Calculated properties

Formula  Symmetry  System  Functional  Remark  Result  observed
Cs2CuCl4 (caesium tetrachlorocuprate)  Pnma, no. 62  -  PBE+D3  -  cell parameter a 9.814 Å; lattice parameter b 7.602 Å; cell parameter along the c axis 12.280 Å  a = 9.769, b = 7.607, c = 12.381 Å (diffraction, on the paper's own axes)
Ba2GdNbO6  I4/m  -  HSE06+D3  -  optical dielectric constant 4.29  -
Ta4AlC3 MAX phase  -  -  optB88-vdW  -  aggregate shear modulus 145 GPa; isotropic Young's modulus 362 GPa; effective isotropic Poisson ratio 0.247; stiffness matrix element C11 450 GPa; stiffness matrix element C12 134 GPa; stiffness matrix element C13 142 GPa  shear modulus = 132 GPa (β, 413 MAX phase), Young's modulus = 324 GPa (β, 413 MAX phase), Poisson's ratio = 0.23 (β)
monoclinic copper monoxide  C2/c, no. 15  -  GGA-PBE  without LO-TO splitting  highest Γ-point phonon frequency 518 cm^-1  highest zone-centre phonon = 625 cm⁻¹ (monoclinic (tenorite), powder, 300 K, Raman spectroscopy)
α-germanium(II) sulfide  -  -  r2SCANh  -  heat of formation -0.2 eV per atom  formation enthalpy = -69 kJ/mol (orthorhombic)
BeTe (beryllium telluride)  F-43m, no. 216  -  revTPSS  -  compression modulus 57 GPa  bulk modulus = 66.8 GPa (zinc blende (B3), powder, 300 K)
vuorelainenite (MnV2O4)  -  -  r2SCANh  -  Mn spin moment 3.99 μB; V spin moment 1.55 μB  ordered moment = 4.2 μB (for Mn, roughly, at 5 K, by neutron diffraction, on a powder), ordered moment = 1.3 μB (for V, roughly, at 5 K, by neutron diffraction, on a powder)
BaTm2ZnO5  Pnma, no. 62  -  revPBE  of the electrons alone, at long wavelengths  refractive index (RI) 2.11; linear birefringence 0.0192  -
CsCl-type caesium bromide  -  -  GGA-PBEsol  -  ω_max(Γ) with LO-TO splitting 109 cm^-1; wavenumber of the LO mode at the zone centre 109 cm^-1  zone-centre LO phonon = 114 cm⁻¹
KV4O10  Cmcm, no. 63  -  optB86b-vdW  -  heat of formation -2.5 eV per atom  -
Na2W2O7  Cmce  -  r2SCAN0  -  static dielectric constant κ 8  static permittivity = 8.1 (ceramic, microwave frequency)
D023 zirconium trialuminide  -  -  r2SCAN meta-GGA  -  heat of formation -0.5 eV per atom  formation enthalpy = -196 kJ/mol (Knudsen effusion)
blue gold (AuIn2)  -  -  PET-OMAD, Reuss's bound at 300 K, on a structure that the potential relaxed and DFT didn't  -  compression modulus 61 GPa  -
zircon-type LuPO4  I41/amd  -  r2SCAN+D4  -  compression modulus 166 GPa  bulk modulus = 169.3 GPa (Hill average of elastic constants measured by Brillouin scattering)
Pb7Bi4Se13  C2/m  -  r2SCAN+rVV10, corrected for spin-orbit coupling  -  heat of formation -0.5 eV per atom  -
CuFeS2 (copper iron disulfide)  I-42d, no. 122  -  GGA-PBEsol  without LO-TO splitting  highest Γ-point phonon frequency 389 cm^-1  -
hcp scandium  -  -  HSE06 hybrid DFT  -  Θ_D 419 K  Debye temperature = 346 K (calorimetric)
Bi2ZnB2O7 (bismuth zinc oxyborate)  Pba2, no. 32  -  r2SCAN+rVV10  -  energy of cohesion 5.26 eV per atom  -
PrScO3  Pnma  -  r2SCANh  -  static dielectric constant κ 23  PrScO3 (Pnma): static permittivity = 29 (film, along b, microwave microscopy)
α-yttrium trialuminide  -  -  rev-vdW-DF2  -  heat of formation -0.5 eV per atom  formation enthalpy = -185.6 kJ/mol, or -0.4809 eV/atom (Calvet calorimetry)
Ni3P (trinickel phosphide)  I-4, no. 82  -  HSE06+D3  -  cell parameter a 8.841 Å; cell parameter along the c axis 4.232 Å  a = 8.954, c = 4.386 Å (tI32)
Rh2VSn  I4/mmm, no. 139  -  HSE06 hybrid DFT  in its own antiferromagnetic order  magnetic moment per atom 0.0 μB per atom  -
LuNiC2  Amm2, no. 38  -  OFR2  -  V/N 11 A^3/atom  -
Cs2AgBiBr6  Fm-3m  -  HSE06+D3  without LO-TO splitting  highest Γ-point phonon frequency 187 cm^-1  highest zone-centre phonon = 177.3 cm⁻¹ (single crystal, multi-wavelength Raman spectroscopy)
SrIn2As2  P6_3/mmc, no. 194  -  BEEF-vdW  -  stiffness matrix element C33 77.8 GPa; stiffness matrix element C44 24.8 GPa; stiffness matrix element C66 28.6 GPa  -
xenotime YPO4  I41/amd  -  rev-vdW-DF2  without LO-TO splitting  highest Γ-point phonon frequency 1022 cm^-1  highest zone-centre phonon = 1058 cm⁻¹ (Raman)
monoclinic bismuth sesquioxide  -  -  r2SCAN0  -  theoretical minimum direct energy gap 4.71 eV  Bi2O3 (β, tetragonal, P-421c): band gap = 2.58 eV
C14 HfAl2  -  -  PBE+D3  -  V/N 17 A^3/atom  -
Fe2Ge3  P-4c2, no. 116  -  r2SCAN meta-GGA  -  cell parameter a 5.569 Å; cell parameter along the c axis 9.026 Å  a = 5.599, c = 8.953 Å (single crystal, 298 K, single-crystal X-ray diffraction)
Sr3Cu2Sc2O5S2  I4/mmm, no. 139  at the r2SCAN geometry  DD-RSH-CAM with spin-orbit coupling  -  theoretical minimum direct energy gap 4.05 eV  optical gap = 3.1 eV (polycrystal, direct, bulk sample)
InSb2Se4Br  C2/m, no. 12  -  r2SCANh  -  V/N 29 A^3/atom  volume = 27.35 Å³/atom (293 K, diffraction)
NaCeP2Se6  P21/c  -  PBE0  -  heat of formation -0.9 eV per atom  -